- Mn$_2$Sb in P4/nmm, spins ferromagnetic: LAK magnetic moment 2.28 μB/atom [expt.: Mn2Sb (P4/nmm): saturation moment per atom 0.553 μB (polycrystal, SQUID magnetometry)]
- MoCo in Pm-3m: RPBE magnetic moment 1.12 μB/atom
- Ruddlesden–Popper K$_2$NiF$_4$, +4.5% shear strain between [100] and [001]: DFT (PBE) magnetic moment 0.00 μB/atom
- CrZn$_3$Fe$_8$O$_{16}$ in C222: DFT (r2SCAN) magnetic moment 1.29 μB/atom
- LiDyPCl in R3m: WC magnetic moment 1.25 μB/atom
- Ni$_3$Pt in Fm$\bar{3}$m: DFT (LDA) magnetic moment 0.00 μB/atom [expt.: Ni0.75Pt0.25 (alloy): saturation moment per atom 0.44 μB]
- CeRu2Si2 in I4/mmm, under biaxial strain of -1% in the (100) plane: DFT (PBEsol) magnetic moment 0.02 μB/atom
- SmRuSi in P4/nmm: TPSS magnetic moment 2.01 μB/atom [expt.: saturation moment per atom 0.05 μB (magnetization)]
- Sr$_2$RuNbO$_6$ in I4/m, +1.5% biaxial strain in the (001) plane: DFT (PBE) magnetic moment 0.10 μB/atom
- MnCoPtPd in Pmmm: DFT (PBE) magnetic moment 1.50 μB/atom
- Fe in Fm$\bar{3}$m, +3% biaxial strain in the (110) plane: DFT (PBEsol) magnetic moment 0.85 μB/atom [expt.: unstrained Fe (Im-3m): saturation moment per atom 2.22 μB (magnetization)]
- Gd$_3$CeO$_4$ in Amm2, at 10 GPa: DFT (r2SCAN) magnetic moment 3.17 μB/atom
- Cu$_2$ScAl$_3$O$_8$ in R$\bar{3}$m: DFT (PBEsol) magnetic moment 0.14 μB/atom
- Co$_2$InVO$_6$ in Cmcm: PBE+U magnetic moment 0.00 μB/atom
- Mn$_3$Ge in Pm$\bar{3}$n, +2% uniaxial strain along [001]: DFT (PBEsol) magnetic moment 0.59 μB/atom [expt.: unstrained Mn3Ge (D0_22, I4/mmm): saturation moment per atom 0.23 μB (298 K, composition Mn3.4Ge)]
- FeNiB2 in Imma, +1.5% biaxial strain in the (001) plane: DFT (LDA) magnetic moment 0.16 μB/atom
- RuScSr2O6 in #148: AM05 magnetic moment 0.28 μB/atom
- CaFeSi$_2$O$_6$ in C2/c, +2% biaxial strain in the (100) plane: RPBE magnetic moment 0.40 μB/atom
- AgVO2F2 in P21/m: DFT (r2SCAN) magnetic moment 0.00 μB/atom
- MnCoPtCu in Pmmm: DFT (PBEsol) (remark: doubtful) magnetic moment 1.22 μB/atom
- Ba$_3$PtVO$_6$ in R$\bar{3}$c: PBE+U magnetic moment 0.00 μB/atom
- BiCr$_2$FeO$_6$ in R3: PBE+U magnetic moment 0.10 μB/atom
- Bi$_2$RuFeO$_6$ in R3: DFT (PBE) magnetic moment 0.38 μB/atom
- calcite-type CoCO$_3$, +3% uniaxial strain along [0001], other dimensions held: DFT (PBEsol) magnetic moment 0.00 μB/atom